At the HSE level, SrHg₂P₂ (P-3m1) shows a calculated electronic band gap of 0.00 eV.
According to LDA, Si-III ([110] axis strained uniaxially by -1.5%) has a calculated electronic band gap of 0.00 eV. When unstrained Si (Ia-3) is measured, the band gap is 0.03 eV (far-infrared transmission).
According to HISS, MgCdRh₈Zn₄Sn₂ (I4/mmm) has a calculated electronic band gap of 0.00 eV.
At the GGA-PBEsol level, UV₂ (Fd-3m) ([001] axis strained uniaxially by +4.5%) shows a calculated electronic band gap of 0.00 eV.
At the HSEsol level, C40 TiSi2 (P6222) shows a calculated electronic band gap of 0.00 eV. Experimentally, TiSi2 (ε) has a band gap of 0 eV (metallic, no gap).
According to HSEsol, Hf2NbVN4 (Cm) has a calculated electronic band gap of 0.00 eV.
At the rMS-RPBEl level, La3TeO3 (R-3) (remark: doubtful: the gap is so narrow that the bands may be crossed or inverted) shows a calculated electronic band gap of 0.07 eV.
At the HSE level, AlB2-type CrB₂ ((0001) in-plane biaxial strain of +2%, no out-of-plane cell relaxation) shows a calculated electronic band gap of 0.00 eV. Experiment gives unstrained CrB2 (P6/mmm) a band gap of 0 eV (a metal, no gap).
At the HSE06+D3 level, C₁₀H₄N₄S₄ (P2₁/c) (at 6 GPa) shows a calculated electronic band gap of 2.03 eV. Experimentally, C10H4N4S4 (P21/c) at ambient pressure has an optical gap of 2.61 eV (powder, diffuse reflectance).
At the GGA-PBEsol level, WNi₅PtCu₅ (Cm) shows a calculated electronic band gap of 0.00 eV.
According to HSE06+D3, C₂HgN₂ (I-42d) (at 6 GPa) has a calculated electronic band gap of 5.64 eV.
At the HSEsol level, Mg2GdLi (I4/mmm) shows a calculated electronic band gap of 0.00 eV.
At the HSE level, CuBGe₄N₄ (P-43m) shows a calculated electronic band gap of 1.47 eV.
At the HSE level, vacancy-ordered double perovskite Rb2PtCl6 (Fm-3m) (+1% biaxial strain in the (001) plane, other dimensions held) shows a calculated electronic band gap of 3.30 eV.
At the r²SCAN level, Mg2Mn2S3Se (R-3m) (remark: not the ground state) shows a calculated electronic band gap of 0.52 eV.
According to r²SCAN, Ca₃Sn₂O₇ (I4/mmm) has a calculated electronic band gap of 3.19 eV.
At the rev-vdW-DF2 level, AlTa₃C₄ (C2/m) (constrained to the ZrTa₃C₄ lattice) shows a calculated electronic band gap of 0.00 eV.
According to HSE, Zr₃Co₃Zn₂Hg (Amm2) ((001) plane strained biaxially by -3%) has a calculated electronic band gap of 0.00 eV.
According to N12, Pd₃Si₄ (C2/m) ((001) plane strained biaxially by -1%) has a calculated electronic band gap of 0.00 eV.
According to B1WC, Mo₄S₆TeSe (Pm) has a calculated electronic band gap of 1.12 eV.
At the HSE level, B-Ta₂O₅ shows a calculated electronic band gap of 4.66 eV. In the lab, Ta2O5 (phase not stated) shows a band gap of 3.9 eV.
According to HSE03, Lu₄Co₂NiZn (R-3m) has a calculated electronic band gap of 0.00 eV.
At the mTASK level, Pb2Mg2SSe3 (P4mm) (at 6 GPa) shows a calculated electronic band gap of 1.89 eV.
According to HSE, PbZn₂SnS₄ (Pmmm) (constrained to the PbCd₂SnS₄ lattice) has a calculated electronic band gap of 0.00 eV.